First-principles data

## GdScO3 (Pnma)
r²SCAN+D3 results
remark: in its own antiferromagnetic order
magnetic moment per atom: 0.00 Bohr magnetons per atom

## zircon (ZrSiO₄), with r2SCAN cell and atomic positions
PBEsol-1/2 results
calculated minimum vertical gap between the valence and conduction bands: 7.27 eV

## Fe3Al2Si3O12 (Ia-3d)
GGA-PBEsol results
remark: in its own antiferromagnetic order
magnetic moment per atom: 0.00 Bohr magnetons per atom

## CeS (Fm-3m)
AM05 results
C33: 264 GPa
C44: 29.6 GPa
C66: 29.6 GPa

## Cr2O3 (R-3c)
AM05 results
a-axis length: 4.833 Å
length of lattice vector c: 13.767 Å
experiment: a = 4.954, c = 13.584 Å (hexagonal)

## CsInTe₂ (C2/c)
optB86b-vdW results
formation energy from the elements: -0.74 eV atom⁻¹

## BaFeF₄ (Cmc2₁)
r²SCAN+D3 results
formation energy from the elements: -3.30 eV atom⁻¹

## inverse spinel MgIn₂S₄ (Imma)
revTPSS results
shear modulus of a randomly oriented polycrystal: 25.8 GPa
polycrystalline Young's modulus E: 68.8 GPa
ν (polycrystalline): 0.336

## orthorhombic SnS (Pnma), based on the r²SCAN-rVV10 crystal structure
r²SCAN+rVV10 with independent particles and HSE06's gap results
electronic dielectric constant: 12.2
experiment: electronic permittivity = 14 (single crystal, along c, 300 K, oscillator fit to polarised far-infrared reflectivity)

## PdCrO2 (R-3m)
r²SCANh, Reuss's bound, as under hydrostatic pressure results
bulk modulus K: 184 GPa

## delafossite AgInO₂, with r2SCAN cell and atomic positions
HISS results
calculated minimum vertical gap between the valence and conduction bands: 3.42 eV
experiment: smallest direct gap = 3.0 eV (3-layer polytype, powder, diffuse reflectance)

## rock-salt MgS (Fm-3m)
optB86b-vdW results
formation energy from the elements: -1.56 eV atom⁻¹
experiment: formation enthalpy = -347 kJ/mol (298 K)

## chalcopyrite CuGaTe₂ (I-42d)
GGA-PBE results
C33: 68.8 GPa
C44: 32.8 GPa
C66: 33.4 GPa

## Tl₃PS₄ (Pnma)
MS2 results
volume per atom: 27.2 Å^3/atom
experiment: volume = 26.53 Å³/atom (diffraction)

## AgBiP2Se6 (R-3)
rVV10 results
volume per atom: 26.4 Å^3/atom
experiment: volume = 25.30 Å³/atom (293 K, diffraction)

## CdCl2-type CoCl2 (R-3m), on the r2SCAN+U+rVV10 structure
G0W0@HSE06 with spin-orbit coupling results
calculated electronic band gap: 5.58 eV
experiment: optical gap = 3.35 eV (single crystal, charge-transfer absorption edge)

## rock-salt LaTe
revPBE results
a-axis length: 6.529 Å
experiment: a = 6.41 Å (rock-salt)

## Zr₅Pb₃ (P6₃/mcm)
vdW-DF-cx results
a-axis length: 8.559 Å
length of lattice vector c: 5.802 Å
experiment: a = 8.53 Å (Mn5Si3 type)

## sellaite (MgF₂)
r2SCAN meta-GGA results
shear modulus of a randomly oriented polycrystal: 56.4 GPa
polycrystalline Young's modulus E: 144 GPa
ν (polycrystalline): 0.278
C11: 147 GPa
C12: 98.5 GPa
C13: 67.5 GPa
experiment: shear modulus = 53.9 GPa, Young's modulus = 138 GPa (298 K), Poisson's ratio = 0.269, C11 = 138 GPa (single crystal), C12 = 87 GPa (tetragonal, single crystal, 298 K), C13 = 63.5 GPa (298 K, ultrasonic pulse superposition)

## Ta5Ge3 (I4/mcm)
r2SCAN meta-GGA results
formation energy from the elements: -0.42 eV atom⁻¹

## wolframite InTaO4 (P2/c)
PBE+D3 results
bulk modulus K: 173 GPa
experiment: bulk modulus = 179 GPa (powder, X-ray diffraction under pressure)

## bcc Rb
GGA-PBEsol results
a-axis length: 5.569 Å
experiment: a = 5.62 Å (bcc, equilibrium value at absolute zero)

## monoclinic GaTe (C2/m)
HSEsol results
calculated electronic band gap: 1.68 eV
experiment: band gap = 1.8 eV (layered, 0 K)

## cubic TlMnCl₃
optB88-vdW results
a-axis length: 4.987 Å
experiment: a = 5.02 Å (G0, cubic perovskite, 330 K)